Computed values

Calculations on NiIrSr (space group Imma, no. 74) (under uniaxial strain of -0.8% in the [100] direction) with DFT (PBEsol) yield an electronic DOS in a window of about ±0.2 eV centered on the Fermi energy of 0.692 states/eV per atom, an E(ε) − E(0) of 0.442 meV per atom and a uniaxial normal stress (compression negative) of -1.342 GPa.

Calculations on ZnLiSeH (space group R-3m, no. 166) with r²SCAN+rVV10 (remark: doubtful: it includes the strain energy of another functional's geometry) yield a formation energy from the elements of -0.65 eV/atom.

Calculations on FeMg3O4 (space group Cmmm, no. 65) with DFT (PBEsol) (remark: not the ground state) yield a magnetic moment per atom of 0.00 μB per atom.

With Stillinger-Weber (force field), we obtain for CdHgZn6Te8 (space group Cm) a lowest zone-centre optic mode frequency (negative when imaginary) of 33.54 cm^-1.

With DFT (PBEsol), we obtain for Al4AuCo2 (space group Imm2, no. 44) (remark: without LO-TO splitting) a highest-frequency Γ mode without LO–TO splitting of 409 cm^-1.

With DFT (r2SCAN), we obtain for CaGa2Se2Te2 (space group Cccm) (+2.4% biaxial strain in the (001) plane) a theoretical band-gap energy of 1.28 eV.

Calculations on Ag3PdLa4 (space group Pmm2, no. 25) (biaxially strained by -0.75% in the (001) plane) with HISS+SOC yield a volume of 28.6 Å³/atom.

Calculations on C7H6ClNO4S (space group P-1) with HSE06+D3(BJ) yield a theoretical band-gap energy of 3.69 eV.

Calculations on ZnNi6Hf (space group P-6m2, no. 187) with DFT (PBEsol) yield a mass per unit volume of 10.53 g/cm^3, an average distance from each atom to its closest neighbor of 2.487 Å, a unit-cell parameter a of 5.145 Å, a lattice parameter c of 4.101 Å and an average Hf-site bond length (12 nearest neighbors) of 2.578 Å.

Calculations on AgCu7 (space group P-6m2, no. 187) (biaxially strained by -0.75% in the (10-10) plane) with MACE-MPA-0 (machine-learned potential) yield an E(ε) − E(0) of 0.826 meV per atom and an average of the two in-plane principal stresses (tension taken as positive) of -1.381 GPa.

Calculations on Sn2TiTe6 (space group C2/m) with MACE-MPA-0 (machine-learned potential) (remark: doubtful: it includes the strain energy of another functional's geometry) yield a formation energy from the elements of -0.32 eV/atom.

Calculations on PbCaTe2 (space group P4/mmm, no. 123) (cell parameters taken from CaSnTe2) with DFT (r2SCAN) yield an effective mass of electrons of 0.15 m_e.

With MS2, we obtain for Ga7Pd3 (space group Im-3m, no. 229) (remark: doubtful) an electronic DOS in a window of about ±0.4 eV centered on the Fermi energy of 0.275 states/eV per atom.

With DFT (PBEsol), we obtain for Sn2NiCu5 (space group R3m, no. 160) an electronic DOS in a window of about ±0.2 eV centered on the Fermi energy of 0.308 states/eV per atom.

Calculations on Sc2CdCs4Cl12 (space group R-3m, no. 166) with DFT (PBEsol) (remark: doubtful) yield an effective mass of electrons of 1.92 m_e.

Calculations on CdSnPb2Te4 (space group R-3m, no. 166) with DFT (LDA) yield a theoretical band-gap energy of 0.17 eV.

Calculations on C5FeO5 (space group C2/c, no. 15) (external pressure of 4 GPa) with HSE06+D3 yield a first-shell Fe bond distance (max.) of 1.785 Å and a volume strain εV of -19.05 %.

With DFT (r2SCAN), we obtain for Al4CoCdO8 (space group F-43m, no. 216) a mass per unit volume of 4.831 g/cm^3, an average distance from each atom to its closest neighbor of 1.936 Å, a unit-cell parameter a of 8.242 Å and an average Cd-site bond length (4 nearest neighbors) of 2.070 Å.

Calculations on AgMnSc2C (space group P4/mmm, no. 123) with DFT (r2SCAN) yield a volume of 16.4 Å³/atom.

With DFT (PBEsol), we obtain for Zr2MnCu (space group P4/mmm) (P4/mmm order with 33% unlike pairs) a theoretical band-gap energy of 0.00 eV.

With DFT (r2SCAN), we obtain for Ti7HfO16 (space group P1, no. 1) an effective mass of electrons of 1.55 m_e.

With DFT (r2SCAN), we obtain for BaGe2O3 (space group C2/c) (at 2 GPa) a unit-cell parameter a of 5.234 Å, a lattice parameter c of 7.901 Å, a mass per unit volume of 5.064 g/cm^3, an average distance from each atom to its closest neighbor of 2.004 Å and an average Ge-site bond length (3 nearest neighbors) of 1.896 Å.

Calculations on Ge4Sb2S7 (space group R-3m, no. 166) (under uniaxial strain of -3% in the [1-100] direction) with hybrid DFT (HSE06) yield a theoretical minimum vertical band gap of 0.490 eV.

With DFT (r2SCAN), we obtain for RhCo2Fe (space group Pmm2, no. 25) (remark: not the ground state) a magnetic moment per atom of 1.90 μB per atom.

With rVV10, we obtain for Bi2InSe4 (space group R-3m, no. 166) a lowest zone-centre optic mode frequency (negative when imaginary) of 30.60 cm^-1.

With MACE-MPA-0 (machine-learned potential), we obtain for BiPd2Te (space group P-6m2, no. 187) (under uniaxial strain of -2.4% in the [1-100] direction) an E(ε) − E(0) of 2.253 meV per atom and a uniaxial normal stress (compression negative) of -1.292 GPa.

With WC, we obtain for scrutinyite-type tin dioxide a theoretical band-gap energy of 1.18 eV. Experiment gives SnO2 (Pbcn) a band gap of 3.74 eV (film, optical transmission).

Calculations on Li2CaGe (space group Fm-3m) with DFT (r2SCAN) yield a volume of 17.9 Å³/atom.

With DFT (r2SCAN), we obtain for Hf2Ga3Si (space group Fddd) a mass per unit volume of 9.496 g/cm^3, an average distance from each atom to its closest neighbor of 2.703 Å, a unit-cell parameter a of 5.496 Å, a b of 8.994 Å, a lattice parameter c of 16.82 Å and an average Hf-site bond length (10 nearest neighbors) of 2.894 Å.

With PBEsol+DMFT, we obtain for Ag2Cr (space group Cmcm, no. 63) (cell parameters taken from CrPt2) a largest persistent d-electron local moment in the paramagnet of 4.399 Bohr magnetons and an instantaneous d-shell moment (maximum over sites) of 4.473 Bohr magnetons.

Calculations on C6H2F4O2 (space group P21/c, no. 14) (external pressure of 0.5 GPa) with r²SCAN+D3(BJ) (remark: doubtful) yield a mh* (harmonic average over directions) of 7.528 m_e.

With hybrid DFT (HSE06), we obtain for cubic zinc selenide a volume of 23.1 Å³/atom. Experiment gives it a volume of 22.55 Å³/atom (diffraction).